When bulk Cs2SnCl6 (cubic vacancy-ordered double perovskite, Fm-3m) is measured, the optical gap is 3.97 eV (powder, UV-visible reflectance/absorption). At the HSE06@PBE level, vacancy-ordered double perovskite Cs2SnCl6 (110) in Fm-3m, #225 (7.3 Å thick) shows a computed minimum direct energy gap of 4.325 eV. At the DFT (LDA) level, a N substitutional on O (next to 1 Al and 2 Nb) in aluminum niobium oxide AlNbO4 in Cmmm, #65 (1-in-16 replacement) shows a net spin magnetisation per cell of 0.968 Bohr magnetons and a highest spin moment of any atom of 0.357 Bohr magnetons. According to DFT (LDA), a (11-20)-oriented surface of gallium aluminum antimonide Ga2AlSb3 in P3m1, #156 (8.8 Å thick) (remark: doubtful: it includes the strain energy of another functional's geometry) has a surface formation energy of 0.7 J m-2. According to WC, a neutral O vacancy (next to 1 Nb and 2 V) in VNbO4 in P21/c (36-atom cell, from the pure elements) (remark: doubtful: it includes the strain energy of another functional's geometry) has a formation energy of 5.4 eV. At the DFT-r2SCAN level, ordered Na0.5Li0.5S in C2/m, #12 (remark: doubtful) shows a hole effective mass m_h* harmonically averaged over directions of 1.392 m₀. According to DFT-PBEsol, ordered In0.5Al0.5N (11-20) in P3m1, #156 (5.0 Å thick) has an average nearest-neighbor distance of 1.906 angstrom, a distance between the top and bottom atomic planes of the slab of 3.590 angstrom and a shortest interatomic distance of 1.814 angstrom. At the DFT-PBE level, a neutral N interstitial in Be in P63/mmc (36-atom cell) shows a greatest distance moved by any host atom of 0.264 angstrom. According to DFT-PBE, a (001)-oriented surface of Sc2Pt intermetallic in Pnma, #62 (16.5 Å thick) has an average nearest-neighbor distance of 2.670 angstrom, a distance between the top and bottom atomic planes of the slab of 15.11 angstrom and a shortest interatomic distance of 2.584 angstrom. At the PET-OMat-S (machine-learned potential) level, SnSi5Ge6 in P3m1, #156 shows a G_Hill of 45.25 GPa, an E_Hill of 110.4 GPa, a C11 of 131.5 GPa, a C12 of 34.84 GPa, a C13 of 28.60 GPa and a C33 of 144.7 GPa. At the DFT-PBEsol level, the zirconium tungsten carbide ZrWC2 in P-6m2, #187 shows an a-axis lattice constant of 3.034 angstrom, a c-axis lattice parameter of 5.776 angstrom, a density ρ of 10.79 g/cm^3, an average nearest-neighbor distance of 2.231 angstrom and a shortest interatomic distance of 2.189 angstrom. At the PET-OMat-S (machine-learned potential) level, Ta2Te2SeS in P3m1 (remark: doubtful: it includes the strain energy of another functional's geometry) shows a formation energy from the elements of -0.6 eV per atom. Experiment gives WO3 (P4/nmm) a volume of 13.83 Å³/atom (diffraction). According to DFT-PBEsol, the tungsten oxide WO3 in P2_1/c, #14 has a V/N of 13 A^3/atom. As measured, FeTe (P4/nmm) has a work function of 4.43 eV (film, 10 layers, (001) face, UPS). According to DFT-PBEsol, hexagonal FeTe (11-20) (6.0 Å thick) has a work function φ of 4.5 eV. At the MACE-MPA-0 (machine-learned potential) level, CSi3 (11-20) in R3m, #160 (6.7 Å thick) shows a surface formation energy of 1.0 J m-2. According to DFT-r2SCAN, ordered Si0.5Ge0.25Sn0.25 in Cm, #8 has a mean separation ⟨d⟩ between germanium and its 4 closest neighbors of 2.485 angstrom. According to PBE+D3(BJ), ordered Ge0.5Si0.5O2 in C222_1, #20 has a V/N of 13 A^3/atom.